Computed values

Task: estimate the OFR2 result for CrB-type niobium monoboride (Cmcm) (+1.6% biaxial strain in the (001) plane).
Answer: volume 11.6 Å³/atom
Experiment gives unstrained NbB (Cmcm) a volume of 11.39 Å³/atom (diffraction).